DFT results

## β-magnesium molybdate
r2SCAN results
mean atomic volume: 13.3 Å3/atom
measured: volume = 13.23 Å³/atom (293 K, diffraction)